formula	symmetry	system	experiment	functional	remark	result
K2SiF6	P-3m1	-	-	r2SCAN+U ΔSCF	-	energy distance of the 5d state of divalent europium below the bottom of the conduction band 1.64 eV
LaPdGe	P4/nmm	-	-	r2SCAN	-	volume per atom 23.0 Å^3/atom
LaRuSi	P4/nmm	-	-	PBE	-	ΔH_f -0.78 eV per atom
Cu₄TiTe₄	P4̄3m	-	-	r2SCAN+rVV10	-	volume per atom 23.4 Å^3/atom
GaAs, doped with 10^18.95 cm⁻³ Be, grown at 875 °C with anion share 0.5	-	-	-	HSE (33% exact exchange) defect energies in mass action	-	log₁₀ of the valence-band hole concentration in cm⁻³ 18.95; log10 of the compensating charge density in e/cm³ 13.85; supersaturation of the dopant -0.541 eV
cubic perovskite AgMgF₃(210) surface	-	-	-	r2SCAN	-	specific surface energy 0.80 J/m2
KLuSnO₄	Pmmn	-	-	r2SCAN+rVV10	-	volume per atom 16.6 Å^3/atom
alpha-strontium bromide	-	-	-	an estimate of Eu²⁺'s light (r2SCAN+U ΔSCF and a learned potential's force constants, scaled to measurement)	-	estimated Eu²⁺ 5d–4f emission energy 2.92 eV
Al2O3: α-Al2O3 with 1 Hf and 1 Mg added, and 3 Al removed, in charge state −1, structure 62f9b3	-	-	-	our DFT code (PBEsol)	-	energy relative to the starting structure 1.06 eV
CaLaRu₂Ga₂	P4mm	-	-	r2SCAN	-	volume per atom 22.1 Å^3/atom
+0.5% strained Cl-Si(O)(O)-O-Si-CH₃ dimer	-	-	-	VASP (PBE, half hole)	-	ΔE_B(O 1s) -0.41 eV; Si 2p XPS shift of the right-hand atom 1.21 eV
B19 MoIr	Pmma	(100) surface	-	r2SCAN	-	specific surface energy 2.68 J/m2
Pa	Fm-3m	-	Pa (I4/mmm): volume 24.94 Å³/atom (diffraction)	r2SCAN	-	volume per atom 25.1 Å^3/atom
HS-Si-CH₂-Si-F dimer configuration	-	-	-	PBE	-	strain and steric energy 0.53 eV per dimer; ionization energy 4.71 eV
ditantalum silicide(101) surface	I4/mcm	-	-	r2SCAN	-	specific surface energy 2.78 J/m2
a hole in MgO	-	-	-	VASP (tuned hybrid, single points)	-	optical trap energy 1.82 eV
SmPt₃Si(001) surface	P4mm	-	-	r2SCAN	-	specific surface energy 1.44 J/m2
LaSn(111) surface	Cmcm	-	-	PBE	-	specific surface energy 0.70 J/m2
ThCr2Si2-type SmCo₂Si₂	-	-	-	r2SCAN	-	crystallographic density D_x 7.23 g/cm3; decomposition energy (negative if stable) -85 meV atom⁻¹; DOS at E_F 0.47 per eV per atom
Ca₃Ga₂N₄	C2/c	-	-	HSE06	-	calculated smallest valence-to-conduction band separation at the same k-point 3.18 eV
BaScPt₂	P2₁/m	-	-	r2SCAN	-	ΔH_f -1.03 eV per atom
TaReO₆	Cm	-	-	r2SCAN+rVV10	-	ΔH_f -2.27 eV per atom
ErSF	P4/nmm	-	-	HSE06	4f levels left out	calculated band gap 2.23 eV
InP on InAs at −2.2% strain, anion first	-	-	-	our DFT code (r2SCAN)	positive if it keeps its carrier in the second material	valence band edge offset 0.338 eV; conduction-band offset ΔE_c 0.570 eV
Ni3Sn-type Mg₀.₇₅Cd₀.₂₅	-	H in an interstitial position	-	r2SCAN	-	single-atom hydrogen binding energy in the host -0.22 eV; volume change on inserting one H atom 0.0 Å3; difference in total cell magnetic moment (with minus without one interstitial H atom) 0.00 μB
LaTaC₂	R3̄m	-	-	r2SCAN	-	volume per atom 14.6 Å^3/atom
Sm₂Mo₂C₃	C2/m	-	-	r2SCAN	-	crystallographic density D_x 8.07 g/cm3; decomposition energy (negative if stable) -45 meV atom⁻¹; DOS at E_F 0.23 per eV per atom
HfIrGa	P6̄2m	H in an interstitial position	-	r2SCAN	-	single-atom hydrogen binding energy in the host 0.02 eV; volume change on inserting one H atom 6.4 Å3; difference in total cell magnetic moment (with minus without one interstitial H atom) -0.43 μB
CsPaO3	Pm-3m	(110) surface	-	r2SCAN+rVV10	-	specific surface energy 1.09 J/m2
BiCl3	Cmcm	-	BiCl3 (phase not stated): formation enthalpy -379.1 kJ/mol (298 K)	HSE06+D3	-	ΔH_f -1.11 eV per atom
LuRhBi(111) surface	F4̄3m	-	-	r2SCAN+rVV10	-	specific surface energy 1.33 J/m2
Pd(111) at −2% strain, 200 °C	-	-	-	RPBE	-	d-band centroid -1.80 eV; lowest energy of exchange with the subsurface layer 0.00 eV